DFT results

When rhombohedral Pb2BiCl [R-3m] is calculated with r²SCAN+rVV10, the density is 8.53 g/cm³, the energy above competing phases is 66 meV/atom, the cohesive energy is 3.00 eV/atom and the states at Fermi level is 0.01 per eV per atom.
We ran strained cells' stresses (r²SCAN+rVV10) on 2H-PbI2 (temperature: 300, bands: hse06, carriers: electrons, doping: 19) and found that its longitudinal modulus, as AMSET was given it is 24 GPa.
When CsRbBr6 [P21] is calculated with r²SCAN, the volume is 39 Å³/atom.
We ran DD-RSH-CAM with spin-orbit coupling on chalcopyrite CuGaSe2 and found that its calculated band gap is 1.9 eV. As measured, CuGaSe2 (I-42d) has a band gap of 1.64 eV.
We ran r²SCAN on cubic V6IrSi [Pm-3] and found that its plasma energy in r2SCAN is 3.20 eV, its resistivity at 300 K of a square wire 8 nm wide in r2SCAN is 103.9 μΩ cm, its phonon-limited resistivity at 77 K by Ziman's formula in r2SCAN is 9.05 μΩ cm, its rise of the phonon-limited resistivity with temperature at 300 K is 0.39 % per K, its Drude lifetime of the electrons at 300 K in r2SCAN is 5.2 fs and its ratio of the highest to the lowest resistivity by direction in r2SCAN is 1.
We ran r²SCAN+rVV10 on K2PuCl6 [C2/m] and found that its calculated band gap is 1.1 eV.
When orthorhombic AgTaS3 [Cmcm] is calculated with vdW-DF3-opt2, the volume is 18 Å³/atom. When AgTaS3 (Cmcm) is measured, the volume is 18.39 Å³/atom (diffraction).
When rhombohedral ZnBeSi2O6 [R-3] is calculated with r²SCAN+rVV10 (remark: without LO-TO splitting), the highest zone-center phonon is 1125 cm-1.